Calculations on GaAlB2N4 (Amm2) (-1.6% biaxial strain in the (001) plane) with OFR2 yield an energy relative to the unstrained cell of 6.808 meV/atom and a mean in-plane stress, positive in tension of -8.005 GPa.
With DFT-HSE06, we obtain for BaCaMo$_2$O$_8$ (I-4, No. 82) a volume of 15.0 Å³ per atom.
With DFT-r2SCAN, we obtain for niobium(II) oxide (NbO) (Pm-3m, No. 221) (-0.5% uniaxial strain parallel to [111]) a lattice constant a of 4.215 Å, a density of 7.243 g/cm³, a mean distance to the nearest neighbour of 2.108 Å, a shortest distance from O to its first shell of neighbours of 2.108 Å, a longest distance from O to its first shell of neighbours of 2.108 Å and a mean transverse strain of 0.150 %. Experiment gives unstrained NbO (Pm-3m) a = 4.21 Å (X-ray diffraction) and a density of 7.3 g/cm³ (X-ray).
Calculations on SnMgSeTe (P6$_3$mc, No. 186) with rVV10 yield a bulk modulus of 30 GPa.
Calculations on LuInTa$_2$O$_8$ (Cm, No. 8) with DFT (LDA) yield a hole mass (harmonic mean over directions) of 4.286 m_e.
Calculations on NaAu$_3$ZrSe$_4$ (P-43m, No. 215) with DFT-r2SCAN yield a computed band gap of 0.34 eV.
Calculations on beryllium monoxide (BeO) (P6$_3$/m, No. 176) (under 4.5 GPa) with SG4 yield a volume of 7.9 Å³ per atom. In experiments on BeO (P63mc) at ambient pressure, the volume is 6.90 Å³/atom (diffraction).
Calculations on Y$_2$Ag$_2$Se$_3$S (Cm, No. 8) with mBEEF yield a computed band gap of 2.42 eV.